Simulation summary

tetragonal CsCuC2 [P42/mmc, #131] by RS-DDH → computed lowest direct bandgap 3.921 eV
rhombohedral Na5CuSbAs [R3m, #160] by DFT (LDA) → computed lowest direct bandgap 0.440 eV
tetragonal Al7P2As2Sb3 [I-4m2, #119] by DFT-HSE06 → computed lowest direct bandgap 1.506 eV, hole eff. mass (directional harmonic avg.) 0.261 m_0
SrPb2Br5Cl [Cm] by r²SCAN+rVV10 → computed lowest direct bandgap 3.601 eV
orthorhombic CdAlNO [Pmc21, #26], on the lattice of ZnAlNO by DD-RSH-CAM → computed lowest direct bandgap 4.226 eV
trigonal selenium [P3121, #152], -0.8% biaxial strain in the (11-20) plane by r²SCAN+D3(BJ) → computed lowest direct bandgap 1.333 eV [measured: unstrained Se (P3221): smallest direct gap 1.95 eV (at an unstated temperature)]
rhombohedral Zn7SeTe6 [R3m, #160] by r²SCANh → computed lowest direct bandgap 1.765 eV
tetragonal ordered In0.5Al0.25Ga0.25Se [I-42m, #121] by DFT-HSE06 → computed lowest direct bandgap 0.385 eV
HgCdC4N4S4 [I-4] by DD-r²SCANH → computed lowest direct bandgap 4.972 eV [measured: band gap 3.27 eV]
rhombohedral ordered Cd0.8Mg0.2Se [R-3m, #166], on the lattice of Ca4MgSe5 by DFT-HSE06 → computed lowest direct bandgap 0.890 eV
rhombohedral ordered Mg0.5Cd0.5O [R3m, #160] by DFT-HSE06 → computed lowest direct bandgap 2.180 eV
Be6S5O [P31m], +1.6% biaxial strain in the (0001) plane by DD-r²SCANH → computed lowest direct bandgap 5.683 eV
tetragonal Cs2NaAuO [P4/mmm, #123] by r²SCANh → computed lowest direct bandgap 1.611 eV
orthorhombic Al3NP2 [Imm2, #44] by DFT-HSE06 → computed lowest direct bandgap 1.049 eV
tetragonal ordered Mg0.25Cd0.5Hg0.25S [I-42m, #121], +1% biaxial strain in the (001) plane by DFT-r2SCAN → computed lowest direct bandgap 1.556 eV
tetragonal ordered CdS0.25Se0.25Te0.5 [I-42m, #121] by HSE12+SOC → computed lowest direct bandgap 1.365 eV
Mg2HfO4 [C2/m] by r²SCAN50 → computed lowest direct bandgap 8.748 eV
orthorhombic Cd2HgSnS4 [Pmm2, #25], on the lattice of Cd2HgZnS4 by r²SCAN+SOC → computed lowest direct bandgap 1.344 eV
MgHgZn2Se4 [P-4m2] by AM05 → computed lowest direct bandgap 0.710 eV
hexagonal LiNbO2 (lithium niobite) [P63/mmc, #194] by DFT-HSE06 → computed lowest direct bandgap 2.404 eV
orthorhombic HgP2 [Pna21, #33], +1.5% uniaxial strain along [001] by DFT-HSE06 → computed lowest direct bandgap 2.058 eV
tetragonal LiZn2ScSe4 [I-42m, #121] by DFT-HSE06 → computed lowest direct bandgap 3.238 eV
triclinic PdS2Cl6 [P-1, #2], at 2 GPa by LAK → computed lowest direct bandgap 1.906 eV
trigonal Ce2N2Se [P-3m1, #164], -1% biaxial strain in the (0001) plane by DFT-HSE06 → computed lowest direct bandgap 1.964 eV, strain energy Es 2.571 meV/atom, mean in-plane stress (negative in compression) -2.313 GPa